Task: estimate the r2SCAN result for RaSiN₂ in Cmce, orthorhombic.
Answer: average volume per atom 16 Å³ per atom

Task: estimate the r2SCAN result for RbLiBeF₄ (rubidium lithium beryllium fluoride) in P6₃, hexagonal.
Answer: average volume per atom 14 Å³ per atom

Task: estimate the r2SCAN+U result for NiPd₂O₃ (nickel palladium oxide) in P4/mmm, tetragonal.
Answer: average volume per atom 12 Å³ per atom

Q: What does r2SCAN+rVV10 give for KNbWO6 in Cc?
A: The average volume per atom is 16 Å³ per atom.

Q: What does r2SCAN give for NaLiBa₂F₆ (sodium lithium barium fluoride) in I4/m, tetragonal?
A: The average volume per atom is 14 Å³ per atom.

Q: What does r2SCAN+D3 give for strontium selenogallate in Ama2, orthorhombic?
A: The average volume per atom is 27 Å³ per atom.

Q: What does r2SCAN+rVV10 give for KLiY2Se4 in Cmcm?
A: The average volume per atom is 26 Å³ per atom.

Task: estimate the r2SCAN result for Cs₂RbAs (cesium rubidium arsenide) in F4̄3m, cubic.
Answer: average volume per atom 41 Å³ per atom

Q: What does r2SCAN give for intermetallic Lu₂Os₃Be in P6₃/mmc, hexagonal?
A: The average volume per atom is 16 Å³ per atom.

Task: estimate the r2SCAN+U result for KMnF₅ (potassium manganese fluoride) in Immm, orthorhombic.
Answer: average volume per atom 15 Å³ per atom

Task: estimate the r2SCAN+U result for RbAgFeF₆ (rubidium silver iron fluoride) in Pmmm, orthorhombic.
Answer: average volume per atom 16 Å³ per atom

Task: estimate the r2SCAN result for RbKHgS₂ (rubidium potassium mercury sulfide) in P4/nmm, tetragonal.
Answer: average volume per atom 36 Å³ per atom

Q: What does r2SCAN give for intermetallic ScReZn in P3m1, trigonal?
A: The average volume per atom is 17 Å³ per atom.

Task: estimate the r2SCAN result for TiV₄C₄ (titanium vanadium carbide) in I4/m, tetragonal.
Answer: average volume per atom 10 Å³ per atom

Q: What does PBEsol give for CuV4Te4 in I4/m?
A: The average volume per atom is 20 Å³ per atom.

Task: estimate the r2SCAN result for Mg₂ZnP₂ (magnesium zinc phosphide) in P3̄m1, trigonal.
Answer: average volume per atom 18 Å³ per atom

Task: estimate the HSEsol result for Rb2HgF4 in I4/mmm.
Answer: average volume per atom 20 Å³ per atom

Q: What does r2SCAN give for intermetallic SrPtSn in P6̄2m, hexagonal (NM calculation)?
A: The average volume per atom is 24 Å³ per atom.
In experiments on SrPtSn (Pnma), the volume is 23.97 Å³/atom (diffraction).

Task: estimate the r2SCAN+rVV10 result for ScSiSe₃ in P3̄1m, trigonal.
Answer: average volume per atom 24 Å³ per atom

Q: What does r2SCANh give for orthorhombic LuFeO3 in Pnma?
A: The average volume per atom is 11 Å³ per atom.
Measurements on it find a volume of 10.94 Å³/atom (diffraction).

Q: What does r2SCAN give for Ba₂CeSnO₆ (barium cerium tin oxide) in I4/m, tetragonal?
A: The average volume per atom is 16 Å³ per atom.

Q: What does r2SCAN give for MgZn₃Se₄ (magnesium zinc selenide) in Pmn2₁, orthorhombic?
A: The average volume per atom is 24 Å³ per atom.

Task: estimate the r2SCAN result for Heusler MnRu₂Si in Fm3̄m, cubic.
Answer: average volume per atom 13 Å³ per atom

Q: What does r2SCAN give for indium(I) tetrafluoroborate in Pnma, orthorhombic?
A: The average volume per atom is 15 Å³ per atom.
As measured, it has a volume of 16.09 Å³/atom (diffraction).